DFT results

Task: estimate the PBEsol result for Pt4MoTi (No. 216).
Answer: crystallographic density Dx 16.03 g cm⁻³, mean nearest-neighbour distance 2.712 Å, lattice parameter a 7.261 Å and mean distance d_avg of the 6 nearest atoms from the Pt site 2.567 Å

Task: estimate the PBE+D3(BJ) result for Al4AsSb3 (No. 215).
Answer: frequency of the lowest Γ-point optical mode (negative values denote imaginary frequencies) 64.11 1/cm

Measurements on InLa3N (Pm-3m) find a volume of 26.96 Å³/atom (diffraction).
Q: What does PBE give for antiperovskite InLa3N?
A: The atomic volume is 27.2 Å^3/atom.

Experiment gives unstrained SnSrLi2S4 (I-42m) a volume of 21.94 Å³/atom (296 K, diffraction).
Task: estimate the PBE+D3(BJ) result for SnSrLi2S4 (No. 121) (+2.4% uniaxial strain along [100]).
Answer: atomic volume 22.1 Å^3/atom